Nb3 Rh1 (No. 223), -0.75% biaxial strain in the (001) plane by r2SCAN+SOC → volume per atom 16.9 Å³ per atom [experiment: unstrained Nb3 Rh1 (Pm-3n): volume 16.73 Å³/atom (diffraction)]